Crystal	Space group	Case	Method	Remark	Result	experiment
Ti2Ru3Ni2Al3	C2/m	(110) surface, 8.0 Å film	DFT-HSE06	-	theoretical VBM–CBM gap 0.00 eV	-
Fr4OCl2	I4/mmm	(100) surface, 11.6 Å film	DFT-HSE06	-	theoretical E_g (direct) 1.583 eV	-
Cd5SeTe4	I-4m2	Bi substituting for Te (site 2 of 2), 1 in 12	SOGGA	-	theoretical max. energy gap near E_F 0.229 eV; theoretical E_LUMO − E_HOMO 0.000 eV	undoped Cd5SeTe4 (alloy, F-43m): band gap = 1.43 eV (photoluminescence)
B1 MgSe	-	Si_Se center, 1 in 27	DFT-HSE06	doubtful: it includes the strain energy of another functional's geometry	ΔE_sub 5.11 eV	-
SnIrHf	-	(110) slab, about 9 Å thick	DFT-r2SCAN	-	work function φ 4.13 eV	-
CdSiP2	I-42d	-	SevenNet-0 (machine-learned potential)	-	polycrystalline shear modulus in the Voigt-Reuss-Hill approximation 23.92 GPa; VRH Young's modulus 64.31 GPa; C11 99.36 GPa; C12 56.76 GPa; C13 57.61 GPa; C33 79.95 GPa	-
Ba4AuAg2	C2/m	-	DFT-PBEsol	-	bulk elastic modulus 20 GPa	-
LaBaF5	C2/c	neutral Cu_i center, 28-atom cell, from the pure elements	DFT-PBEsol	-	E_f 4.48 eV	-
scheelite-type VScO4	I41/a	neutral v_O center, 24-atom cell	DFT-HSE06	-	theoretical E_LUMO − E_HOMO 2.510 eV; total spin magnetic moment of the cell 2 μB; highest spin magnetic moment among all atomic sites 0.825 μB	-
ordered CdSe0.75Te0.25	Pm	neutral H_i center, 32-atom cell, from the pure elements	MACE-MPA-0 (machine-learned potential)	-	E_f 1.11 eV	-
VTiO4(1 0 0)	Pmma	5.7 Å film	DFT-HSE06	doubtful: it includes the strain energy of another functional's geometry	surface energy γ 0.69 J/m^2	-
Bi2Sr2O5	P21/c	neutral Bi_Sr center, 36-atom cell	DFT-HSE06	-	theoretical max. energy gap near E_F 2.804 eV; theoretical E_LUMO − E_HOMO 0.000 eV	-
TlHgRbCl6(11-20)	P312	10.2 Å film	DFT-r2SCAN	-	CBM depth below vacuum 5.09 eV	-
SnGe3SeTe3	Pm	Cu_Sn center, 1 in 4	DFT-HSE06	-	theoretical max. energy gap near E_F 0.621 eV; theoretical E_LUMO − E_HOMO 0.000 eV	-
MoW4Ta3(1 1 0)	P4/mmm	11.3 Å film	DFT-r2SCAN	-	surface energy γ 3.21 J/m^2	-
CdZn4Se4Te	C2	-	DFT-PBEsol	-	electron band mass 0.08 m0	-